{"formula": "Ga4NAs2Sb", "sg": "I-42m", "case": "at 0.5 gigapascals", "xc": "DFT (LDA)", "remark": "without LO-TO splitting", "ω_max(Γ) [1/cm]": 542}
{"formula": "LiTiRhSi", "sg": "F-43m", "xc": "PET-OMAD-S+D3(BJ) (machine-learned potential)", "remark": "without LO-TO splitting", "ω_max(Γ) [1/cm]": 479}
{"formula": "CsVCl6", "sg": "R-3", "xc": "BEEF-vdW", "remark": "without LO-TO splitting", "ω_max(Γ) [1/cm]": 326}
{"formula": "CsRbPb2STe2", "sg": "Cm", "case": "+3.6% [001]/[010] shear strain", "xc": "DFT-PBEsol", "remark": "without LO-TO splitting", "ω_max(Γ) [1/cm]": 235}
{"formula": "L12 Ni3Ge", "sg": "Pm-3m", "xc": "rVV10", "remark": "without LO-TO splitting", "ω_max(Γ) [1/cm]": 278}
{"formula": "Na2HgTe2", "sg": "P21/m", "case": "in the In2HgTe2 lattice", "xc": "DFT-PBEsol", "remark": "without LO-TO splitting", "ω_max(Γ) [1/cm]": 178}
{"formula": "In10PN", "sg": "P2/m", "case": "in the Y10PN lattice", "xc": "PET-OMAD-S (machine-learned potential)", "remark": "without LO-TO splitting", "ω_max(Γ) [1/cm]": 311}
{"formula": "Y2S2Se", "sg": "Immm", "xc": "DFT-PBEsol", "remark": "without LO-TO splitting", "ω_max(Γ) [1/cm]": 306}
{"formula": "InGa2B2As5", "sg": "R3m", "case": "at 1.5 GPa", "xc": "PET-OMat-S (machine-learned potential)", "remark": "without LO-TO splitting", "ω_max(Γ) [1/cm]": 622}
{"formula": "Ga4BSb5", "sg": "I-4m2", "xc": "DFT-PBEsol", "remark": "without LO-TO splitting", "ω_max(Γ) [1/cm]": 467}
{"formula": "Ga2AlSb3", "sg": "C222", "xc": "DFT (r2SCAN)", "remark": "without LO-TO splitting", "ω_max(Γ) [1/cm]": 320}
{"formula": "tetradymite-type Bi2Te2Se", "sg": "R-3m", "case": "under uniaxial strain of +3% in the [1-100] direction", "xc": "PET-OMat-S+D3(BJ) (machine-learned potential)", "remark": "without LO-TO splitting", "ω_max(Γ) [1/cm]": 149, "expt.": "unstrained Bi2Te2Se (R-3m): highest zone-centre phonon 154.7 cm⁻¹ (4 K, Raman scattering)"}
{"formula": "Y3LuB4", "sg": "Cm", "case": "+0.8% biaxial strain in the (001) plane", "xc": "DFT (r2SCAN)", "remark": "without LO-TO splitting", "ω_max(Γ) [1/cm]": 909}
{"formula": "Pd2CuSn4", "sg": "R-3m", "case": "biaxially strained by +1.6% in the (10-10) plane", "xc": "MACE-MPA-0 (machine-learned potential)", "remark": "without LO-TO splitting", "ω_max(Γ) [1/cm]": 182}
{"formula": "HfVPd2Si4", "sg": "P4/mmm", "xc": "DFT-PBEsol", "remark": "without LO-TO splitting", "ω_max(Γ) [1/cm]": 350}
{"formula": "Au3Cu5", "sg": "Cmmm", "case": "at 6 gigapascals", "xc": "DFT-PBEsol", "remark": "without LO-TO splitting", "ω_max(Γ) [1/cm]": 232}